compound, space group, method, result, experimental value
K4Cu3Br10, I4/mmm, r2SCAN+U+rVV10, V/N 27.4 A^3/atom, -
monoclinic Ni2La, #12, DFT (r2SCAN), V/N 18.5 A^3/atom, Ni2La (Fd-3m): volume = 16.29 Å³/atom (diffraction)
C16H26Cl2N2O16, P-1, r2SCAN+rVV10, electron effective mass m* 13.00 m0, -
tetragonal In3AgLa, #107, DFT (r2SCAN), number of electrons in occupied 5s states per In atom 1.1; occupied In 5s band center relative to the Fermi level -5.80 eV; number of electrons in occupied 5p states per In atom 2.2; occupied In 5p band center relative to the Fermi level -2.91 eV, -